Calculations on orthorhombic MnCoB (Pnma) (same cell size and shape as MnCoP) with DFT-LDA yield a net magnetization of 1.21 μB/atom. Calculations on cubic YGa3 (Pm-3m) with r2SCAN meta-GGA yield a cell volume per atom of 19.2 Å3/atom. Calculations on cubic SnS2O6 (Pa-3) (same cell size and shape as SnSe2O6) with mBJ yield a calculated minimum direct band gap of 3.227 eV. Calculations on Sc2InGaO6 (R3) with DFT (PBE) yield a cell length a of 5.330 Å, a c of 14.38 Å, a theoretical density of 5.216 g/cm3, an average nearest-neighbor distance ⟨dNN⟩ of 2.038 Å, a shortest In nearest-neighbour distance of 2.151 Å and a maximum first-shell bond length around indium of 2.295 Å. Calculations on orthorhombic FeNi2Pb2 (Pnma) with DFT (PBE) yield a largest single-site spin moment (m_max) of 2.460 μ_B. With DFT-LDA, we obtain for trigonal ordered In0.5Al0.5P (P3m1) a cell volume per atom of 22.2 Å3/atom. With DFT (PBEsol), we obtain for rock-salt InN (Fm-3m) (+1.6% uniaxial strain parallel to [001]) (remark: without LO-TO splitting) a highest optical phonon frequency at Γ of 290 cm-1. As measured, InN (F-43m) has a highest zone-centre phonon of 457 cm⁻¹ (film, Raman scattering). Calculations on tetragonal WSe3 (P4/nmm) with DFT (PBE) (remark: doubtful: it relaxed to a cell whose proportions differ from the given one's by over 8%) yield a cell volume per atom of 38.0 Å3/atom. Calculations on tetragonal Sr3ZrHf2O9 (P4/mmm) with PBE0@PBE yield a calculated electronic band gap of 6.11 eV. Calculations on tetragonal TaNbO5 (I4mm) with MACE-MPA-0 (machine-learned potential) yield a cell volume per atom of 19.4 Å3/atom. With PET-OMAD-S (machine-learned potential), we obtain for monoclinic Al2TaPO8 (P2) a bulk modulus B0 of 236 GPa. Calculations on rhombohedral GaAlNP (R3m) (pressurized to 10 GPa) with r2SCAN meta-GGA yield a volume change of -6.839 %. With DFT (PBE), we obtain for cubic Rb4SnS4 (P-43m) (same cell size and shape as Cs4SnS4) a lowest Γ-point phonon frequency excluding acoustic modes (imaginary reported as negative) of 19.73 cm-1. With rev-vdW-DF2, we obtain for rhombohedral PbSiCSn (R3m) (same cell size and shape as GeSiCSn) an average nearest-neighbor distance ⟨dNN⟩ of 2.178 Å and a mean first-shell distance ⟨R⟩ for the Pb site of 2.744 Å. With PET-OMat-S+D3(BJ) (machine-learned potential), we obtain for tetragonal ordered Sc0.6Ga0.4N (I4/mmm) (+2.4% (001) biaxial strain, out-of-plane dimension fixed) a strain energy per atom of 16.82 meV atom⁻¹ and a half-trace of the in-plane stress tensor (compression negative) of 9.727 GPa. With vdW-DF-C09, we obtain for Si4GeSn3 (Cmm2) (-0.8% biaxial strain in the (001) plane) an average DOS within approximately ±0.2 eV of the Fermi level of 0.040 states/eV per atom. Calculations on InGa3Se3S (P3m1) with r2SCAN+rVV10 yield an electron band mass of 0.15 mₑ. Calculations on tetragonal Sr2PbSnF8 (P4mm) (same cell size and shape as Ba2PbSnF8) with PBE+D3(BJ) yield an average nearest-neighbor distance ⟨dNN⟩ of 2.320 Å and a mean first-shell distance ⟨R⟩ for the Sr site of 2.792 Å. Calculations on rock-salt HfC (Fm-3m) (under biaxial strain of -0.8% in the (001) plane) with PET-OMat-S (machine-learned potential) yield a lowest Γ-point phonon frequency excluding acoustic modes (imaginary reported as negative) of 358.8 cm-1. With DFT (PBEsol), we obtain for cubic Ag2O (Pn-3m) (+0.75% uniaxial strain along [110]) a theoretical density of 7.398 g/cm3, an average nearest-neighbor distance ⟨dNN⟩ of 2.036 Å, a shortest O nearest-neighbour distance of 2.036 Å, a maximum first-shell bond length around oxygen of 2.037 Å and an average lateral strain of -0.385 %. In the lab, unstrained Ag2O (Pn-3m) shows a density of 7.14 g/cm³ (298 K). With DFT-LDA, we obtain for tetragonal CsKHCl (P4mm) (+2.4% uniaxial strain parallel to [001]) (remark: doubtful) a harmonic mean of the directional hole effective masses of 1.093 mₑ. With HSE06+D3(BJ), we obtain for an ultrathin sheet of AlI3 a calculated electronic band gap of 3.32 eV. Calculations on cubic CuAl (Pm-3m) with MACE-MPA-0 (machine-learned potential) yield a cell volume per atom of 13.2 Å3/atom. In the lab, CuAl (C2/m) shows a volume of 14.03 Å³/atom (diffraction). With DFT (PBEsol), we obtain for tetragonal YRu2Si2 (I4/mmm) a lowest Γ-point phonon frequency excluding acoustic modes (imaginary reported as negative) of 142.3 cm-1. Calculations on trigonal In2AlAs2Sb (P3m1) with DFT (PBEsol) yield a bulk modulus B0 of 54 GPa. Calculations on tetragonal La2MoSbSe2 (P-4m2) (same cell size and shape as La2MoSbTe2) with DFT (PBE) yield an average nearest-neighbor distance ⟨dNN⟩ of 3.023 Å and a mean bond length between the Se site and its 4 nearest neighbours of 3.065 Å. With DFT (PBE), we obtain for orthorhombic MgInAlO4 (Imma) (same cell size and shape as CdInAlO4) a calculated minimum direct band gap of 2.063 eV. Calculations on rhombohedral ordered In0.5Al1.5O3 (R3) with DFT (PBE) yield a harmonic mean of the directional hole effective masses of 2.265 mₑ, a G_VRH of 108.4 GPa, a Young's modulus E in the Hill approximation of 275.4 GPa, an elastic stiffness constant C11 of 384.7 GPa and an elastic stiffness constant C12 of 151.0 GPa. Calculations on WC-type VN with DFT-LDA (remark: doubtful) yield an average DOS within approximately ±0.2 eV of the Fermi level of 0.160 states/eV per atom. Calculations on klockmannite CuSe with WC yield a calculated electronic band gap of 0.00 eV. Calculations on trigonal CdMn2Te3 (P3m1) (+2% uniaxial strain parallel to [0001]) with DFT (PBE) yield an average DOS within approximately ±0.4 eV of the Fermi level of 0.289 states/eV per atom, a largest single-site spin moment (m_max) of 4.092 μ_B, a strain energy per atom of 1.494 meV atom⁻¹ and a uniaxial normal stress (compression negative) of 0.996 GPa. With MACE-MPA-0 (machine-learned potential), we obtain for LaRhGe3 (I4mm) (-1.2% biaxial strain in the (110) plane) a strain energy per atom of 2.919 meV atom⁻¹ and a half-trace of the in-plane stress tensor (compression negative) of -1.940 GPa.